| compound | symmetry | theory | result | experiment |
|---|---|---|---|---|
| orthorhombic Ta₂O₅ | #71 | HSE06 | computed minimum vertical gap between the valence and conduction bands 4.89 eV; computed Eg (with SOC) 4.82 eV; calculated density 5.26 g/cm³; energy relative to the most stable decomposition products 82 meV atom⁻¹ | Ta2O5 (Amm2): band gap = 4.0 eV (powder, diffuse reflectance); Ta2O5 (phase not stated): band gap = 4.0 eV (n-type), density = 8.2 g/cm³ (printed as specific gravity) |
| triclinic Ta₆Ir₇Ge₂As₅ | #1 | r²SCAN | computed minimum vertical gap between the valence and conduction bands 1.17 eV | - |
| rhombohedral Li₄Bi₃SbSe₈ | #166 | r2SCAN+rVV10 | computed minimum vertical gap between the valence and conduction bands 1.79 eV | - |
| orthorhombic NaSi₂N₃ | #44 | HSE06 | computed minimum vertical gap between the valence and conduction bands 4.47 eV | - |
| orthorhombic NaLuSiO₄ | #62 | HSE06 | computed minimum vertical gap between the valence and conduction bands 6.19 eV | - |
| orthorhombic Ba₅Mo₃S₁₁ | #39 | HSE06 | computed minimum vertical gap between the valence and conduction bands 1.26 eV | - |
| tetragonal CdSiAs₂ | #115 | HSE06 | computed minimum vertical gap between the valence and conduction bands 0.31 eV | CdSiAs2 (chalcopyrite, I-42d): band gap = 1.6 eV (298 K) |
| orthorhombic ZnBeI₄ | #62 | HSE06 | computed minimum vertical gap between the valence and conduction bands 3.67 eV | - |
| triclinic Ce₂Si₂S₇ | #2 | HSE06 | computed minimum vertical gap between the valence and conduction bands 3.27 eV; computed Eg (with SOC) 3.16 eV | - |
| orthorhombic As₂O₃ | #56 | HSE06 | computed minimum vertical gap between the valence and conduction bands 3.94 eV; computed Eg (with SOC) 3.93 eV | As2O3 (monoclinic, P21/c): band gap = 4.0 eV |
| tetragonal SrSnTe₂ | #123 | HSE06 | computed minimum vertical gap between the valence and conduction bands 0.77 eV; computed Eg (with SOC) 0.52 eV | - |
| monoclinic Sr₂PdPtO₆ | #11 | r2SCAN+rVV10 | computed minimum vertical gap between the valence and conduction bands 1.88 eV | - |
| trigonal Li₂SrO₂ | #164 | HSE06 | computed minimum vertical gap between the valence and conduction bands 5.93 eV | - |
| In4GeTe4 | Pa-3 | HSE06 | computed minimum vertical gap between the valence and conduction bands 1.07 eV | - |
| tetragonal YScRh₂Te₂ | #122 | HSE06 | computed minimum vertical gap between the valence and conduction bands 1.02 eV; computed Eg (with SOC) 0.93 eV | - |
| cubic Li₅AlF₈ | #212 | HSE06 | computed minimum vertical gap between the valence and conduction bands 10.23 eV | - |
| orthorhombic CsTcO₄ | #60 | HSE06 | computed minimum vertical gap between the valence and conduction bands 5.02 eV | - |
| monoclinic Sr₇Cu₁₆CdSi₈Se₃₂ | #5 | r2SCANh | computed minimum vertical gap between the valence and conduction bands 1.88 eV; calculated density 4.94 g/cm³; energy relative to the most stable decomposition products 48 meV atom⁻¹ | - |
| rhombohedral V₆O₇ | #148 | r²SCAN | computed minimum vertical gap between the valence and conduction bands 0.21 eV | - |
| orthorhombic TlReO₄ | #60 | HSE06 | computed minimum vertical gap between the valence and conduction bands 3.89 eV | - |
| orthorhombic KInGe₄Se₆S₄ | #20 | HSE06 | computed minimum vertical gap between the valence and conduction bands 2.85 eV; computed Eg (with SOC) 2.73 eV | - |
| orthorhombic Li₂MgSnSe₄ | #19 | HSE06 | computed minimum vertical gap between the valence and conduction bands 2.46 eV; computed Eg (with SOC) 2.34 eV | Li2MgSnSe4 (orthorhombic diamond-like, Pmn21): band gap = 2.62 eV (powder, 300 K, UV-vis-NIR diffuse reflectance); Li2MgSnSe4 (orthorhombic): band gap = 2.62 eV |
| trigonal In₂AsTe | #164 | HSE06 | computed minimum vertical gap between the valence and conduction bands 0.78 eV; computed Eg (with SOC) 0.70 eV | - |
| RbKSbOF5 | Cm | r2SCAN+rVV10 | computed minimum vertical gap between the valence and conduction bands 3.83 eV | - |
| MgZnS2 | P3m1 | HSE06 | computed minimum vertical gap between the valence and conduction bands 3.27 eV; calculated density 3.28 g/cm³; energy relative to the most stable decomposition products 96 meV atom⁻¹ | - |
| ThTe2 | Pnma | HSE06 | computed minimum vertical gap between the valence and conduction bands 0.59 eV; computed Eg (with SOC) 0.26 eV | - |
| Li2H4SeO6 | C2/m | HSE06 | computed minimum vertical gap between the valence and conduction bands 4.96 eV | - |
| luzonite Ga₃AlAs₄ | #215 | HSE06 | computed minimum vertical gap between the valence and conduction bands 1.66 eV | Ga0.75Al0.25As (alloy, F-43m): band gap = 1.81 eV (film, 300 K, direct, reflectivity) |
| rhombohedral TiGeO₃ | #148 | r2SCAN+U+rVV10 | computed minimum vertical gap between the valence and conduction bands 1.66 eV | - |
| orthorhombic CaTa₈O₁₈F₆ | #47 | HSE06 | computed minimum vertical gap between the valence and conduction bands 4.27 eV | - |
| trigonal YCu₃I₆ | #163 | HSE06 | computed minimum vertical gap between the valence and conduction bands 3.24 eV | - |
| stannite Cu₂HgGeS₄ | #121 | r²SCAN | computed minimum vertical gap between the valence and conduction bands 0.31 eV | Cu2HgGeS4 (high-temperature orthorhombic, Pmn21): band gap = 1.6 eV |